[r²SCAN] In3Al5PAs7 (R3m), neutral Al-on-In antisite (site 1 of 3), 48-atom cell, from the pure elements: formation energy = -0.7 eV
[HSE06] LaB8 (P6/mmm): volume = 15 Å³/atom
[HSE06] TiVO4 (C2221, #20): largest spin moment on one atom = 0.866 μB
[PBEsol] Sr2Zn3Ga5 (P-4m2, #115), neutral V_Zn defect (4-fold site), 30-atom cell: density of states within about 0.4 eV of the Fermi level = 0.348 states/eV per atom
[r2SCAN+rVV10] Ru3Pd2Ni3Ge8 (Pm, #6), neutral Ge_Ni defect (site 2 of 3), 32-atom cell, from the pure elements: formation energy = 2.6 eV
[r²SCAN] Sc4AsSbBi2 (P2/m, #10), S_Sb defect, 1 in 4: lattice constant a = 7.084 Å, lattice constant b = 4.083 Å, lattice constant c = 7.165 Å, mean distance from the doped site to its 6 nearest neighbours = 2.769 Å, change in volume per atom = -2.059 %
[LDA] TiPt2Se3Te3 (P3m1, #156): density of states within about 0.4 eV of the Fermi level = 0.528 states/eV per atom, spin polarisation near the Fermi level = 15.50 %, largest spin moment on one atom = 0.235 μB
[HSE06] Ca2Au3Zn6 (P-62m): calculated band gap = 0.0 eV
[DD-RSH-CAM] ScBiO3 (R-3, #148): calculated widest gap near the Fermi level = 3.955 eV, calculated gap between filled and empty levels = 3.955 eV
[r²SCAN] (110) TiRuFeGe surface (F-43m, #216), 8.3 Å film (remark: doubtful: the cells may be in different spin or electronic states, so their differences needn't come from the stated change): work function = 4.3 eV
[r²SCAN] ScCuS2 (P3m1, #156): shear modulus (Hill average) = 40.99 GPa, Young's modulus (Hill average) = 106.9 GPa, elastic constant C11 = 159.4 GPa, elastic constant C12 = 60.06 GPa, elastic constant C13 = 55.53 GPa, elastic constant C33 = 158.8 GPa
[WC] AuBiOS (Cmme, #67): density of states within about 0.4 eV of the Fermi level = 0.049 states/eV per atom
[r²SCAN] MgCd2ZnS4 (R3m), (11-20) surface, 8.0 Å film: electron affinity = 3.8 eV
[PBE0-1/3] Sn2Bi10Se9O12 (P1), close pair: calculated widest gap near the Fermi level = 2.961 eV, calculated gap between filled and empty levels = 2.961 eV
[LDA] (010) MgZn3SeTe3 surface (Cm, #8), 10.7 Å film (remark: doubtful: it includes the strain energy of another functional's geometry): surface energy = 0.4 J/m2
[PET-MAD-S 1.6 (machine-learned potential)] AgSn2As3 (Cc, #9): bulk modulus = 53 GPa
[PBEsol] HfZr2NbN4 (P4/mmm): lowest optical phonon at the zone centre (negative if imaginary) = 121.0 cm⁻¹
[r²SCAN] phi-AgIn2 (I4/mcm), Pt substituting for Ag, 1 in 8: density of states within about 0.4 eV of the Fermi level = 0.363 states/eV per atom
[HSE06+D3] Sb2SnTe3Se2 (P1, #1): calculated band gap = 1.6 eV
[PET-OMat-S (machine-learned potential)] Mg2Pb2SnS5 (R3m, #160) (remark: without LO-TO splitting): highest zone-center phonon frequency = 314 cm-1
[EAM (force field)] Co5Ag3 (Cmmm, #65): elastic Debye temperature = 325.4 K
[optB88-vdW] (001) RbCuTe3 surface (C2/c, #15), 3.8 Å film: calculated smallest direct gap = 0.910 eV
[PBEsol] PrZn3P3 (P63/mmc, #194): lattice constant a = 3.979 Å, lattice constant c = 19.52 Å; vs measured: a = 4.038, c = 19.942 Å (diffraction)
[MACE-MPA-0 (machine-learned potential)] (11-20) NiAgCu2 surface (R3m, #160), 6.6 Å film: surface energy = 1.2 J/m2
[HISS] VMo (Pmmn), (010) surface, 13.0 Å film: calculated band gap = 0.0 eV
[r²SCAN] WP2 (Cmc21): density of states within about 0.4 eV of the Fermi level = 0.167 states/eV per atom
[PBEsol] VAl4O7 (Cmcm, #63): largest spin moment on one atom = 2.275 μB
[HISS] Nb4AuSiC2 (P-6m2), neutral Si-on-C antisite, 32-atom cell: density of states within about 0.4 eV of the Fermi level = 0.374 states/eV per atom
[MS-B86bl] 2H-NbS2, Se_S defect, 1 in 16 (remark: doubtful: it includes the strain energy of another functional's geometry): substitution energy = 0.2 eV
[LDA] OsCl4 (Cmmm, #65), vanadium substitutional on Os, 1 in 6: net spin moment of the cell = 0.995 μB, largest spin moment on one atom = 1.122 μB
[r²SCAN] CoPt2O6 (P-31m, #162): formation energy = -0.7 eV/atom
[mBEEF] Y2Al (Pnma): calculated band gap = 0.0 eV